Calculated properties

At the r2SCANh level, AgK2As in Cmcm, no. 63 shows a volume of 29.8 Å³ per atom. Measurements on AgK2As (C2221) find a volume of 29.86 Å³/atom (diffraction).

According to r2SCAN+rVV10, the (10-12) facet of InSc2S in P63/mmc, no. 194 has a work function of 3.18 eV.

At the GGA-PBEsol level, the (11-20) facet of Mo2VTi2 in R-3m, no. 166 shows a work function of 4.54 eV.

According to r2SCAN+rVV10, zinc-blende chromium arsenide has a formation energy of 0.03 eV per atom.

At the HSE level, CuAg2AsS4 in I-42m, no. 121 shows a magnetic moment of 0.00 μB per atom.

At the r²SCAN level, the (101) facet of Al3Ag6Mg in P21/m, no. 11 shows a work function of 4.30 eV.

According to r²SCAN, ZrNF in R-3m has a density of 5.83 g/cm³, an energy above competing phases of 40 meV/atom and a cohesive energy of 6.58 eV/atom.

At the r²SCAN level, InHo in Pm-3m, no. 221 (remark: 4f moments left out) shows a magnetic moment of 0.00 μB per atom.

At the HSE level, kurgantaite SrCaB5O9Cl·H2O shows a formation energy of -2.51 eV per atom.

At the HSE level, cubic calcium metatantalate shows a calculated least direct gap of 4.02 eV and a calculated band gap with spin-orbit coupling of 3.90 eV. Measurements on CaTa2O6 (phase not stated) find a band gap of 4.0 eV.

At the r²SCAN level, Co12SrO19 in P63/mmc, no. 194 shows a density of 6.13 g/cm³, an energy above competing phases of 3 meV/atom and a cohesive energy of 4.97 eV/atom.

According to HSE, Pb3Na2S4 in R-3m, no. 166 has a calculated least direct gap of 1.50 eV and a calculated band gap with spin-orbit coupling of 1.07 eV.

At the HSE level, Cs3OBr in P63/mmc, no. 194 shows a calculated least direct gap of 3.01 eV.

According to r²SCAN, HfZr4N4 in I4/m has a formation energy of -1.75 eV per atom.

According to r2SCAN+rVV10, the (110) facet of Na3BN2 in P21/c, no. 14 has a surface energy of 0.67 J/m².

According to r²SCAN, the (10-12) facet of NbHf4N5 in P-6m2, no. 187 has a surface energy of 1.92 J/m².